Calculated properties

compound & space group & case & measured & functional & remark & result \\
\hline
In5YN6 & P2/m, No. 10 & in the unit cell of YSc5N6 & - & DFT (PBEsol) & doubtful & hole effective mass (harmonic mean over directions) 0.414 m_e \\
Ge4SSe2Te & Pm & +3.6% uniaxial strain along [100] & - & GW (G₀W₀@PBEsol) & - & calculated band gap 0.95 eV \\
MoGeSi & I4mm & -1.2% biaxial strain in the (110) plane & - & DFT (PBEsol) & - & volume per atom 13.8 Å³ per atom \\
Pb2Mo & I4/mmm, No. 139 & - & - & DFT (PBE) & - & ΔE_f 0.62 eV/atom \\
Mo2WNbS8 & Cm, No. 8 & under 1.5 GPa pressure & - & PBE+D3(BJ) & - & first-shell Mo bond distance (max.) 2.410 angstrom; ΔV/V_0 -2.523 % \\
AuSbMo2O8 & P2, No. 3 & - & - & DFT-LDA & - & ΔE_f -1.85 eV/atom \\
PbGe & F-43m & +1.6% uniaxial strain along [111], other dimensions held & - & DFT (PBEsol) & - & electronic density of states near the Fermi level (within about 0.2 eV) 0.170 states/eV per atom; average v_F 8.101 10⁵ m/s; strain energy 1.914 meV/atom; applied uniaxial stress (σ > 0 for tension) 1.294 GPa \\
YLuF6 & P2/m & - & - & PBE0 & - & calculated band gap 10.38 eV \\
NbAs2 (niobium diarsenide) & I4/mmm, No. 139 & - & - & DFT-LDA & - & electronic density of states near the Fermi level (within about 0.2 eV) 0.469 states/eV per atom; average v_F 8.147 10⁵ m/s \\
alpha-quartz BeF2 & P3121 & +1.5% shear strain between [11-20] and [0001] & - & DFT (PBE) & - & strain energy 0.237 meV/atom; τ 0.412 GPa \\
AlCuAg2 & P4/mmm, No. 123 & - & - & DFT (PBEsol) & without LO-TO splitting & ω_max(Γ) 258 cm^-1 \\
CuSe (copper(II) selenide) & P42/mmc, No. 131 & - & - & DFT-LDA & - & elastic stiffness c44 -14.31 GPa \\
Sn4InAgAu2 & P2/m, No. 10 & - & - & DFT (r2SCAN) & - & ρ 9.259 g/cm3; average nearest-neighbor distance 2.833 angstrom; lattice parameter a 5.625 angstrom; lattice constant b 4.410 angstrom; c 7.896 angstrom; lattice angle β of the conventional cell 92.07 degrees \\
4H-SiC & P63mc & -2% uniaxial strain along [0001] & SiC (4H, P63mc): static permittivity 10 (298 K, undoped) & DFT (PBEsol) & - & static dielectric constant κ 10.5 \\
Zn2SSe & P3m1, No. 156 & - & - & HSE03 & - & calculated band gap 2.33 eV \\
AlN (aluminum nitride) & - & (11-20) biaxial strain, ε = -3% & unstrained AlN (P63mc): volume 10.43 Å³/atom (diffraction) & DFT (PBE) & - & volume per atom 10.2 Å³ per atom \\